First-principles data

Formula; Space group; Theory; Bulk elastic modulus [GPa]; lab value
CaLaIrSn; Pnma; r²SCAN; 41; -
CaAl2O4; Pnma; r²SCAN; 137; -
Na4LiCu5O6F2; P21/m; r2SCAN+U; 54; -
Tm3Bi13O24; P1; r²SCAN; 70; -
MgNi2O3; P4/mmm; r2SCAN+U; 197; -
Ru2PtSn6; P-3m1; r²SCAN; 110; -
LaVO4; I4_1/a; r2SCAN+U; 135; LaVO4 (P21/c): bulk modulus = 106 GPa (equation of state)
Li2VCl6; R-3; r2SCAN+rVV10; 20; -